Simulation summary

| crystal | space group | case | method | remark | result | measured |
|---|---|---|---|---|---|---|
| CaBiZnO₂(AsO₄) | Pnma | - | r²SCAN+U, scaled to measurement | - | Mn²⁺ emission energy (r2SCAN+U) 1.61 eV | - |
| Mg₃V₇C₈ (magnesium vanadium carbide) | I4/m | (100) facet | r²SCAN | - | γ_surf 1.8 J/m² | - |
| Sr₂CaONF(001) surface | Pnma | - | HSE06, as a correction to r²SCAN | - | HSE06 ionisation potential (IP) for the lowest-energy facet 2.87 eV; EA (HSE06) -0.10 eV | - |
| BeIn2S4 | I-4 | - | r²SCAN+rVV10 | - | volume per atom 22 Å³/atom | - |
| alpha-CoV2O6 | C2/m | - | r²SCAN+U+rVV10 | - | net magnetization 0.0 μB/atom | saturation moment per atom = 0.5 μB (powder, in a saturating field, 2 K, SQUID-VSM) |
| Ti₂TaO₃ (titanium tantalum oxide) | P6̄2m | - | r²SCAN | the magnetic order is undecided | site magnetic moment (max.) 0.18 μ_B; saturation magnetisation μ_0M_s 0.00 T; magnitude of the spin polarization at the Fermi level 0.00 %; energetic preference for ferromagnetism over the lowest-lying alternative ordering 0.0 meV per magnetic atom | - |
| ZrSn₂O₆ (zirconium tin oxide) | P3̄1m | (101̄2) facet | r²SCAN | - | γ_surf 1.3 J/m² | - |
| NiAs2O6 | P-31m | - | r²SCAN+U | - | theoretical E_g 3.4 eV | - |
| Sr₂GaAl intermetallic | Amm2 | - | r²SCAN+rVV10 | - | volume per atom 32 Å³/atom | - |
| HfAl₄C₄ (hafnium aluminum carbide) | P3̄m1 | - | r²SCAN | - | E_form -0.4 eV/atom | - |
| Sr₈O₇(O₂) | C2/c | (100) facet | r²SCAN | - | γ_surf 1.6 J/m² | - |
| AgTi₃S₆ (silver titanium sulfide) | P3̄1m | - | r²SCAN | - | net magnetization 0.0 μB/atom | - |
| MoPo2O7 | P21/c | - | r²SCAN | - | shear modulus μ 32 GPa; modulus of elasticity 75 GPa | - |
| Rh₂PdIn₂S₂ (rhodium palladium indium sulfide) | C2/m | - | HSE | - | crystal density 7.95 g cm⁻³; energy relative to the most stable decomposition products 32 meV/atom | - |
| SrCaZr₂O₆ (strontium calcium zirconium oxide) | R3̄ | - | HSE | - | theoretical E_g^dir 6.49 eV | - |
| Pd2PtS | Cmcm | (110) surface, slab: large | r²SCAN | - | DFT-r2SCAN OH adsorption energy 0.60 eV | - |
| HfTi₃N₄ (hafnium titanium nitride) | P6₃/mmc | - | r²SCAN | - | shear modulus μ 191 GPa; modulus of elasticity 470 GPa | - |
| Fe₂Pt₅ intermetallic | C2/c | - | r²SCAN | - | volume per atom 15 Å³/atom | - |
| PdCd₁₅Ge₈Si₈P₃₂ | I4̄ | - | r²SCANh | - | volume per atom 22 Å³/atom | - |
| In₄AlAs₅ (indium aluminum arsenide) | I4̄ | - | DD-r²SCANH with spin-orbit coupling | - | offset of the lowest direct gap above the band gap computed with DD-r²SCANH 0.00 eV | - |
| LaInN₂ (lanthanum indium nitride) | I4̄2d | - | HSE | - | theoretical E_g 2.1 eV | - |
| TlGaO₂ (thallium gallium oxide) | P2₁/m | - | r²SCAN | - | theoretical E_g 1.8 eV | - |
| ScTe₂ (scandium telluride) | P3̄m1 | - | r²SCAN+D4 | - | area-normalized exfoliation energy 19.6 meV/Å²; exfoliation energy E_exf (dispersion term omitted) 9.3 meV/Å² | - |
| RbBa₂O(PO₄) | I4/mcm | - | r²SCAN | - | net magnetization 0.0 μB/atom | - |